Calculated properties

With MS-PBEl, we obtain for Zr2O(11-20) in P-3m1 (4.9 Å film) an average DOS within approximately ±0.2 eV of the Fermi level of 0.793 states/eV per atom.
Calculations on a Lu atom occupying a Sn lattice site (Lu(Sn)) (3-fold site) in Sn3O4 (tritin tetroxide) in P21/c (1 in 12) with optB86b-vdW (remark: doubtful: it includes the strain energy of another functional's geometry) yield a substitution energy of -2.2 eV.
With HSE, we obtain for PdPt3Ni6 in Pm (remark: doubtful: it includes the strain energy of another functional's geometry) a heat of formation of -0.3 eV per atom.
Calculations on a (010)-oriented slab of MgTiAu4 (about 9 Å thick ({001} on the underlying tetragonal axes)) with r²SCAN yield an average DOS within approximately ±0.2 eV of the Fermi level of 0.774 states/eV per atom.
With HISS, we obtain for a nanosheet of ZrS2 (zirconium disulfide) in R-3m (5 layers) a VBM depth below vacuum of 7.5 eV. When ZrS2 (P-3m1) is measured, the ionisation energy is 6.9 eV (single crystal, (001) face, photoemission threshold).
Calculations on Si substituting for C in Zr2AuC in P63/mmc (1 in 8) with GGA-PBEsol yield an average DOS within approximately ±0.4 eV of the Fermi level of 0.669 states/eV per atom.
Calculations on CsAcTe2(11-20) in R-3m (7.2 Å film) with GGA-PBEsol yield a γ_surf of 0.5 J/m².
With r²SCAN, we obtain for a neutral Ru-on-Ga antisite defect (Ru(Ga)) in MnRuIrGa in R3m (32-atom cell, from the pure elements) a formation enthalpy of 2.6 eV.